[PBE] TiTaNbC3 [P-3m1], ordered P-3m1 structure with 33% unlike-atom pairs: volume per atom = 10.9 Å^3/atom
[PET-OMAD-S+D3(BJ) (machine-learned potential)] Bi8Te9 [R-3m], (0001) biaxial strain, ε = -2%: elastic strain energy = 3.303 meV/atom, avg. in-plane stress (+ = tension) = -0.915 GPa
[PBEsol] FeCrO4, free-standing 2D crystal, ΔL/L0 = +3% along the in-plane direction orthogonal to a shortest lattice vector, other dimensions clamped: mean density of states in a window of roughly ±0.2 eV centred on EF = 0.992 states/eV per atom, spin polarisation near the Fermi level = -20.97 %, maximum local spin moment = 1.995 μ_B, elastic strain energy = 7.164 meV/atom, uniaxial stress (tension positive) = 3.610 N/m
[PET-MAD-S 1.6 (machine-learned potential)] MgZnSi [P-6m2] (remark: doubtful: it relaxed to a cell whose proportions differ from the given one's by over 8%): arithmetic mean of the Voigt and Reuss shear moduli = 18.16 GPa, polycrystalline Young's modulus (Hill) = 49.25 GPa, c11 = 149.8 GPa, c12 = 57.58 GPa, c13 = 22.80 GPa, c33 = 64.56 GPa
[RPBE] Hf3Zr4Sn [Pmm2], +4.5% uniaxial deformation along [001], cell otherwise fixed: mean density of states in a window of roughly ±0.2 eV centred on EF = 1.003 states/eV per atom
[PBE] B20 CoSi [P213]: lowest ω_opt(Γ) (< 0 if imaginary) = 187.7 cm-1
[LDA] TiTaCu6 [Pmm2], [100], [001] shear strain component = +3.6%: mean density of states in a window of roughly ±0.2 eV centred on EF = 0.496 states/eV per atom
[PBE] Mn2AlSb [P21], (100) biaxial strain, ε = +1.6%: cell parameter a = 4.879 Å, lattice parameter b = 5.072 Å, c-axis lattice parameter = 5.023 Å, density = 6.910 g/cc, mean nearest-neighbour (NN) spacing = 2.547 Å, shortest bond length from Mn to its first coordination sphere = 2.519 Å
[PBEsol] Mg2TiSiO6 [R3], -3.6% uniaxial deformation along [0001], cell otherwise fixed: mean nearest-neighbour (NN) spacing = 1.842 Å, shortest bond length from Ti to its first coordination sphere = 1.877 Å, first-shell Ti bond distance (max.) = 2.047 Å
[PBEsol] CaZn2PBi [Pmmm]: volume per atom = 22.8 Å^3/atom
[r2SCAN+rVV10] GeSb2Se4 [R3m] (remark: without LO-TO splitting): maximum zone-center phonon frequency (no LO-TO splitting) = 218 cm-1
[PBEsol] HfTiV2Si4 [Pm], [100], [010] shear strain component = +3%: mean nearest-neighbour (NN) spacing = 2.441 Å, shortest bond length from Ti to its first coordination sphere = 2.559 Å, first-shell Ti bond distance (max.) = 2.800 Å
[PBE] tetragonal perovskite BaTiO3, (001) biaxial strain, ε = +0.75%: relative change in the (001) interplanar spacing = -1.246 %
[GLLB-SC] WHfSi2O8 [Imm2], (001) biaxial strain, ε = -1%: calculated band gap Eg = 1.47 eV
[r2SCAN] NaBiZrTiO6 [Cm]: formation enthalpy = -2.66 eV atom⁻¹
[PET-OMat-S (machine-learned potential)] GePN3 [Amm2]: volume per atom = 12.1 Å^3/atom
[PET-OMAD-S (machine-learned potential)] ordered ZnTe0.25Se0.75 [P-43m]: arithmetic mean of the Voigt and Reuss shear moduli = 26.69 GPa, polycrystalline Young's modulus (Hill) = 69.46 GPa, c11 = 80.38 GPa, c12 = 47.28 GPa, c44 = 36.76 GPa, Poisson's ratio (Hill) = 0.301
[PBEsol] GeTe [P63/mmc] (remark: doubtful: it includes the strain energy of another functional's geometry): ΔE relative to the B1 phase = 61.73 meV/atom
[PW91] Zr3Cl4F2, sheet, +0.75% uniaxial strain in its plane, at right angles to a shortest lattice vector: hole effective mass (harmonic mean over directions) = 0.527 m_0
[PBE] W6Co4Ni2C [Fd-3m]: volume per atom = 12.4 Å^3/atom
[LDA] InBPAs [P3m1], (10-10) biaxial strain, ε = -1.6%: volume per atom = 18.2 Å^3/atom
[PBE+D3(BJ)] InNbS4 [P-6m2], uniaxial strain ε = +2% along [11-20]: average Poisson strain = -0.807 %
[PBE] Zr4S5Te2Se, free-standing 2D crystal (remark: doubtful): mean density of states in a window of roughly ±0.2 eV centred on EF = 0.093 states/eV per atom
[PBEsol] Sr2ZnMoO6 [I4/m] (remark: without LO-TO splitting): maximum zone-center phonon frequency (no LO-TO splitting) = 797 cm-1
[MACE-MPA-0 (machine-learned potential)] Hf2CoPtSi4 [Pm] (remark: doubtful: it relaxed to a cell whose proportions differ from the given one's by over 8%): arithmetic mean of the Voigt and Reuss shear moduli = 55.14 GPa, polycrystalline Young's modulus (Hill) = 145.1 GPa, Poisson's ratio (Hill) = 0.316, polycrystalline longitudinal sound velocity = 4.610 km/s, polycrystalline transverse sound velocity = 2.392 km/s, Debye temperature from elastic constants = 319.1 K
[PET-OMAD-S (machine-learned potential)] cuprostibite (Cu2Sb), (001) biaxial strain, ε = +0.75%: volume per atom = 15.9 Å^3/atom [lab value: unstrained Cu2Sb (P4/nmm): volume 16.28 Å³/atom (diffraction)]
[PW91] body-centered cubic As, at a pressure of 0.5 GPa: N(EF) = 0.551 states/eV per atom, average vF = 14.25 10⁵ m/s
[r2SCAN] ZnCrFeO4 spinel [Imma]: magnetization M = 0.29 Bohr magnetons per atom
[PBE+D3(BJ)] MoNbS2Se2 [P3m1]: volume per atom = 19.1 Å^3/atom
[PBEsol] scheelite-type HfGeO4: volume per atom = 10.2 Å^3/atom [lab value: volume 10.34 Å³/atom (diffraction)]
[PBEsol] CuVOSe [Pmm2]: density = 6.027 g/cc, mean nearest-neighbour (NN) spacing = 2.043 Å, cell parameter a = 3.548 Å, lattice parameter b = 3.759 Å, c-axis lattice parameter = 4.327 Å, mean distance d_avg of the 4 nearest atoms from the Cu site = 2.199 Å
[HSE06] ordered In0.25Ga0.75Se [P3m1]: calculated direct gap Eg,dir = 1.213 eV